{"formula": "SrCa2NSb", "sg": "P4/mmm, tetragonal", "xc": "GLLB-SC", "calculated band gap Eg [eV]": 1.6}
{"formula": "RbKNaTiOF5", "sg": "Imm2, orthorhombic", "xc": "HSE06+BSE", "lowest direct exciton binding energy [eV]": 4.298}
{"formula": "Ge3Si6C", "sg": "R3m, rhombohedral", "xc": "PET-OMAD-S (machine-learned potential)", "single-crystal elastic constant C44 [GPa]": 44.66, "VRH Poisson's ratio": 0.271, "calculated Vickers hardness (empirical relation) [GPa]": 7.351, "longitudinal wave velocity of the polycrystalline aggregate [km s⁻¹]": 6.607, "polycrystalline transverse sound velocity [km s⁻¹]": 3.704, "Debye temperature ΘD from the average sound velocity [K]": 462.8}
{"formula": "iron digermanide (FeGe2)", "sg": "I4/mcm, tetragonal", "case": "pressurized to 6 GPa", "xc": "DFT (r2SCAN)", "remark": "without LO-TO splitting", "highest phonon wavenumber at q = 0 (without LO–TO splitting) [cm-1]": 344}
{"formula": "cobalt aluminum silicide Co2Al2Si", "sg": "P-3m1, trigonal", "xc": "hybrid DFT (HSE06)", "single-crystal elastic constant C33 [GPa]": 321.2, "single-crystal elastic constant C44 [GPa]": 117.7, "VRH Poisson's ratio": 0.263, "longitudinal wave velocity of the polycrystalline aggregate [km s⁻¹]": 7.710, "polycrystalline transverse sound velocity [km s⁻¹]": 4.375, "Debye temperature ΘD from the average sound velocity [K]": 624.2}
{"formula": "yttrium scandium gallium nitride YScGa2N4", "sg": "P4/mmm, tetragonal", "case": "at the lattice parameters of YScIn2N4", "xc": "hybrid DFT (HSE06)", "calculated band gap Eg [eV]": 0.0}
{"formula": "Cr2Rh intermetallic", "sg": "Fd-3m, cubic", "xc": "hybrid DFT (HSE06)", "softest optical mode frequency at q = 0 (negative if unstable) [cm-1]": -435.1}
{"formula": "TiSSe", "sg": "P-3m1, trigonal", "xc": "HSE06+D3(BJ)", "softest optical mode frequency at q = 0 (negative if unstable) [cm-1]": 43.28}
{"formula": "Mg2CdZnO4", "sg": "P-4m2", "case": "at 8 GPa", "xc": "DFT-PBEsol", "volume per atom [Å3/atom]": 12}
{"formula": "CuSiSO2", "sg": "Pmc21, orthorhombic", "case": "pressurized to 2 GPa", "xc": "PBEsol+D3", "DOS within ~0.2 eV of EF [states/eV per atom]": 0.449}
{"formula": "α-titanium", "sg": "P63/mmc, hexagonal", "case": "+1% uniaxial strain parallel to [11-20]", "xc": "DFT (LDA)", "DOS within ~0.2 eV of EF [states/eV per atom]": 1.229, "mean carrier speed at the Fermi energy [10⁵ m/s]": 2.543, "energy difference ΔE with respect to the unstrained lattice [meV per atom]": 0.560, "uniaxial tensile stress (negative in compression) [GPa]": 0.803}
{"formula": "LaRu2GeP", "sg": "I4mm, tetragonal", "xc": "SevenNet-0 (machine-learned potential)", "softest optical mode frequency at q = 0 (negative if unstable) [cm-1]": 61.75}
{"formula": "Ni3PtAl8", "sg": "Pm-3m", "xc": "HISS", "DOS within ~0.4 eV of EF [states/eV per atom]": 0.328, "energy relative to the composition-weighted average of PtAl2 and NiAl2 in their Fm-3m forms [meV per atom]": 4.417}
{"formula": "SrCu3O4", "sg": "Cmmm", "case": "-1% uniaxial strain along [010]", "xc": "DFT (r2SCAN)", "softest optical mode frequency at q = 0 (negative if unstable) [cm-1]": 121.8}
{"formula": "In5N2P2As", "sg": "R3m, rhombohedral", "xc": "hybrid DFT (HSE06)", "calculated band gap Eg [eV]": 0.0}
{"formula": "scandium indium gallium oxide Sc2InGaO6", "sg": "P-3m1, trigonal", "case": "-3% uniaxial strain parallel to [0001]", "xc": "DFT (r2SCAN)", "volume per atom [Å3/atom]": 12}
{"formula": "TaNbRh4Al6 intermetallic", "sg": "I4/mmm, tetragonal", "xc": "DFT-PBEsol", "softest optical mode frequency at q = 0 (negative if unstable) [cm-1]": 108.1}
{"formula": "ScMg2Sb", "sg": "P4/mmm", "xc": "OFR2", "DOS within ~0.2 eV of EF [states/eV per atom]": 0.605, "mean carrier speed at the Fermi energy [10⁵ m/s]": 5.240}
{"formula": "HgZn3STe3", "sg": "P3m1, trigonal", "case": "(10-10) in-plane biaxial strain of +0.8%", "xc": "DFT (r2SCAN)", "softest optical mode frequency at q = 0 (negative if unstable) [cm-1]": 22.60}
{"formula": "barium palladium zinc silicide BaPdZnSi", "sg": "R3m, rhombohedral", "xc": "PET-OMAD-S (machine-learned potential)", "ω_max(Γ) of the simulation cell [cm-1]": 321.6}
{"formula": "InGaPoSe2", "sg": "Cc, monoclinic", "xc": "PET-MAD-S 1.6+D3(BJ) (machine-learned potential)", "volume per atom [Å3/atom]": 31}
{"formula": "ZrHfGe2O8", "sg": "Immm, orthorhombic", "case": "pressurized to 5 GPa", "xc": "SCAN0", "calculated smallest direct gap [eV]": 4.534}
{"formula": "LiCa4B3N6", "sg": "Im-3m, cubic", "xc": "SCAN", "volume per atom [Å3/atom]": 13, "observed": "volume = 12.86 Å³/atom (diffraction)"}
{"formula": "Mn3Co4Pb", "sg": "I4/mmm", "xc": "DFT (r2SCAN)", "net magnetic moment μ [μ_B/atom]": 1.7}
{"formula": "Ti2MnTl intermetallic", "sg": "P4/mmm, tetragonal", "xc": "MACE-MPA-0 (machine-learned potential)", "volume per atom [Å3/atom]": 17}
{"formula": "strontium ruthenium copper silicide SrRuCuSi2", "sg": "I-4m2, tetragonal", "xc": "PET-OMat-S (machine-learned potential)", "remark": "without LO-TO splitting", "highest phonon wavenumber at q = 0 (without LO–TO splitting) [cm-1]": 335}
{"formula": "magnesium cadmium oxide MgCd2O3", "sg": "Cc, monoclinic", "xc": "DFT (r2SCAN)", "remark": "doubtful", "static dielectric constant": 9}
{"formula": "Mg3Sc4Ir intermetallic", "sg": "P4/mmm, tetragonal", "xc": "DFT (r2SCAN)", "calculated density [g/cm^3]": 4.262, "mean distance to the closest neighbouring atom [Å]": 3.009, "a-axis length [Å]": 3.293, "cell length c [Å]": 15.99, "avg. NN distance at the Ir site (8 neighbors) [Å]": 2.794}
{"formula": "HfMo intermetallic", "sg": "Cmm2, orthorhombic", "xc": "mBEEF", "DOS within ~0.2 eV of EF [states/eV per atom]": 1.065}
{"formula": "cesium rubidium palladium telluride Cs3RbPd2Te4", "sg": "C2, monoclinic", "case": "pressurized to 4 GPa", "xc": "rev-vdW-DF2", "volume per atom [Å3/atom]": 34}
{"formula": "GaAlSSe2", "sg": "Cc, monoclinic", "xc": "DFT (r2SCAN)", "average high-frequency dielectric constant": 5.655, "directionally averaged long-wavelength refractive index": 2.378}
{"formula": "Hg2Zn2Se3Te", "sg": "Cm, monoclinic", "case": "(001) in-plane biaxial strain of +2.4%", "xc": "Stillinger-Weber (force field)", "volume per atom [Å3/atom]": 27}